crystal; space group; case; measured; functional; calculated energy gap [eV]
Ba-Pd-Cu-Ga compound BaPdCuGa2; P4/nmm, no. 129; (1 1 0) face, 8.7-Å-thick slab; -; PBEsol; 0.00
P2Se6Sn3; P-3, no. 147; -; -; PBE0; 1.08
Sr4Pd8BiSb3; Fmm2; -; -; PBEsol; 0.00
GeMn4S8; F-43m, no. 216; -; -; HSE06; 0.00
Ba-Pt-Al compound BaPt4Al4; -; (101)-cut slab, ~8 Å thick, indexed on the ordered crystal's axes, outermost Al replaced by In; -; HSE06; 0.00
Ta-Nb-Au compound TaNbAu; P4/nmm, no. 129; -; -; AM05; 0.00
MgCdO2 (magnesium cadmium oxide); Pmmn, no. 59; (0 1 0) face, 9.0-Å-thick slab; -; HSEsol; 2.69
Ag2BrCl (0 1 0); Fmm2, no. 42; 5.9-Å-thick slab; -; HSEsol; 3.27
Ca4H6BrCl; C2/m; -; -; r²SCAN; 2.14
Pd2Te3 (palladium telluride); R-3m, no. 166; -; -; r2SCAN+rVV10; 0.00
Li-Ti-Al-Ga compound LiTiAlGa; Pmm2, no. 25; -; -; HISS; 0.00
PtS2 (platinum disulfide); R-3m, no. 166; ultrathin sheet, 1L; PtS2 (1T layered, P-3m1): band gap = 1.03 eV (few layers, film, 3.8 nm, 77 K, STS); HSEsol; 2.69
PbS2 (lead(IV) sulfide); Pnnm, no. 58; -; -; HSE06; 1.18
Sr2MnO3Cl; P4/nmm; (100) surface, 5.8 Å film; -; PBEsol; 0.00
monoclinic copper germanium sulfide; Cc, no. 9; -; band gap = 1.65 eV (powder, 295 K, quantum-efficiency edge); r²SCAN; 0.43
Cd3MgSTe3 (11-20); R3m, no. 160; 8.9-Å-thick slab; -; PBEsol; 1.64
HfZr2N3; P21/m; -; -; TPSS; 0.00
Ta-W compound Ta5W; Cmmm, no. 65; -; -; PBEsol; 0.00
Zr4Fe2As3 (zirconium iron arsenide); Amm2, no. 38; -; -; v2-sregTM; 0.00
BaSr2Lu4O9 (barium strontium lutetium oxide); R3, no. 146; -; -; r²SCAN; 3.93
MoBiF6 (molybdenum bismuth fluoride); R-3, no. 148; -; -; HISS; 4.46
Mn2Ge (manganese germanide); -; (10-10)-cut slab, thickness ~14 Å, Ti replacing the outermost Mn atoms; -; PBEsol; 0.00
Rb2NaRhF6 (rubidium sodium rhodium fluoride); Fm-3m, no. 225; (1 1 0) face, 6.0-Å-thick slab; -; HSE06; 4.29
Rh-Ni compound Rh2Ni3; Immm, no. 71; -; -; PBEsol+DMFT; 0.00
Sr-Cu compound Sr2Cu; I4/mcm, no. 140; (1 0 0) face, 11.4-Å-thick slab; -; HISS; 0.00
AgAlSe2 (silver aluminum selenide); R-3m, no. 166; -; AgAlSe2 (I-42d): band gap = 2.55 eV; LDA; 0.73
GeI2 (germanium diiodide); P63mc, no. 186; ultrathin sheet, 1L; bulk GeI2 (P-3m1): band gap = 2.59 eV (optical measurement); HSE06; 2.80
AgHg2InS4 (silver mercury indium sulfide); Cm, no. 8; (0 1 0) face, 4.1-Å-thick slab; -; r²SCAN; 2.14
orthorhombic BaCu2S2 (0 0 1); -; 5.1-Å-thick slab; bulk BaCu2S2 (α, Pnma): band gap = 2.3 eV; LDA; 0.78
AsI6Li2Tl; R-3, no. 148; -; -; MS0; 2.22
BaLaPd2P2; P-3m1; (11-20) surface, 4.2 Å film; -; r²SCAN; 0.00
Bi4SbY5 (1 0 0); Immm, no. 71; 4.4-Å-thick slab; -; HSE06; 1.04